DFT results

RbKSiSeS2 [C2/m, monoclinic] | r²SCAN+rVV10 shifted to the HSE06 gap | RI at 589 nm (along b) 1.91 | refractive index at 25° from [001] at a wavelength of 589 nm 2.01 | refractive index at 589 nm in a direction 12° from the a axis 2.06
C6H12BNO6 [C2221, orthorhombic] | r²SCAN+rVV10 shifted to the HSE06 gap | index of refraction for a-polarized light (589 nm) 1.60 | RI at 589 nm (along b) 1.51 | RI at 589 nm (along c) 1.54
Hf2Pt2InBi [I-42d, tetragonal] | r²SCAN shifted to the HSE06 gap | n⊥c (λ = 589 nm) 5.37 | RI at 589 nm (along c) 5.64
CsPaP2 [R-3m, rhombohedral] | r²SCAN+rVV10 shifted to the HSE06 gap | n⊥c (λ = 589 nm) 4.62 | RI at 589 nm (along c) 3.33
Ba5P2O2 [Ima2, orthorhombic] | r²SCAN+rVV10 shifted to the HSE06 gap | index of refraction for a-polarized light (589 nm) 2.99 | RI at 589 nm (along b) 3.09 | RI at 589 nm (along c) 2.97
Ca2NpO5 [C2/c, monoclinic] | r²SCAN shifted to the HSE06 gap | RI at 589 nm (along c) 1.90 | refractive index at 589 nm normal to the bc plane 1.98 | RI at 589 nm (along b) 2.01
Cs2MnAuBr6 [I4/mmm] | r²SCAN+U+rVV10 shifted to the HSE06 gap | n⊥c (λ = 589 nm) 1.53 | RI at 589 nm (along c) 1.91
Sr3Ti2VO9 [C2/m, monoclinic] | r²SCAN+U shifted to the HSE06 gap | n(589 nm) at 48° from the b axis 2.30 | n(589 nm) at 42° from the b axis 2.31 | refractive index at 589 nm in a direction 44° from the a axis 2.34
WOBr4 [I4/m] | r²SCAN shifted to the HSE06 gap with spin–orbit coupling | n⊥c (λ = 589 nm) 4.11 | RI at 589 nm (along c) 3.42
C10H2F4O2S [P-1, triclinic] | r²SCAN+rVV10 shifted to the HSE06 gap | n(589 nm) at 34° from the b axis 1.49 | refractive index at 589 nm in a direction 35° from the a axis 1.91 | refractive index at 42° from [001] at a wavelength of 589 nm 2.09
Cs2Cd3SiAs4 [C222, orthorhombic] | r²SCAN+rVV10 shifted to the HSE06 gap | index of refraction for a-polarized light (589 nm) 4.01 | RI at 589 nm (along b) 3.06 | RI at 589 nm (along c) 3.95
YFeF5 [C2/c, monoclinic] | r²SCAN+U shifted to the HSE06 gap | RI at 589 nm (along b) 1.48 | refractive index at 7° from [001] at a wavelength of 589 nm 1.48 | RI at 589 nm (almost normal to the bc plane) 1.49
C28H20Cl6FeN4 [P-1, triclinic] | r²SCAN+rVV10 shifted to the HSE06 gap | n(589 nm) at 44° from the b axis 1.69 | RI at 589 nm (almost normal to the bc plane) 1.88 | refractive index at 37° from [001] at a wavelength of 589 nm 2.18
Ca3BCNCl2 [Pnma] | r²SCAN shifted to the HSE06 gap | index of refraction for a-polarized light (589 nm) 2.04 | RI at 589 nm (along b) 2.01 | RI at 589 nm (along c) 2.25
ErSc2In3Se6 [C2/m, monoclinic] | r²SCAN+rVV10 shifted to the HSE06 gap | index of refraction for a-polarized light (589 nm) 3.60 | RI at 589 nm (along b) 3.61 | refractive index along c* at a wavelength of 589 nm 4.18
PbBiO(PO4) [P-1, triclinic] | r²SCAN shifted to the HSE06 gap | refractive index at 33° from [001] at a wavelength of 589 nm 2.02 | n(589 nm) at 29° from the b axis 2.06 | refractive index at 589 nm in a direction 38° from the a axis 2.08
CmBr2F [R3m] | r²SCAN+rVV10 shifted to the HSE06 gap | n⊥c (λ = 589 nm) 1.97 | RI at 589 nm (along c) 1.96
Rb3PdO2 [Pnnm, orthorhombic] | r²SCAN+rVV10 shifted to the HSE06 gap | index of refraction for a-polarized light (589 nm) 1.69 | RI at 589 nm (along b) 2.00 | RI at 589 nm (along c) 1.76
MnAlBr6 [C2/m, monoclinic] | r²SCAN+U+rVV10 shifted to the HSE06 gap | RI at 589 nm (along b) 1.62 | refractive index at 589 nm normal to the bc plane 1.90 | RI at 589 nm (along c) 2.22
Al(HPO4)(H2PO4)·4H2O [P21, monoclinic] | r²SCAN+rVV10 shifted to the HSE06 gap | refractive index at 39° from [001] at a wavelength of 589 nm 1.53 | RI at 589 nm (along b) 1.54 | refractive index at 589 nm in a direction 23° from the a axis 1.56
RbNaNiP2 [Cmcm, orthorhombic] | r²SCAN shifted to the HSE06 gap | index of refraction for a-polarized light (589 nm) 2.93 | RI at 589 nm (along b) 3.33 | RI at 589 nm (along c) 4.45
Cs3Hg2Cl2F5 [I4/mmm] | r²SCAN+rVV10 shifted to the HSE06 gap | n⊥c (λ = 589 nm) 1.72 | RI at 589 nm (along c) 1.80
Sr4CeHfO8 [P2/m, monoclinic] | r²SCAN shifted to the HSE06 gap | refractive index at 589 nm in a direction 11° from the a axis 1.90 | refractive index at 11° from [001] at a wavelength of 589 nm 1.92 | RI at 589 nm (along b) 1.95
orthorhombic perovskite neodymium scandate | r²SCAN shifted to the HSE06 gap | index of refraction for a-polarized light (589 nm) 2.08 | RI at 589 nm (along b) 2.04 | RI at 589 nm (along c) 2.09 [experiment: NdScO3 (Pnma): refractive index = 2.15 (film, ellipsometry at 400 nm)]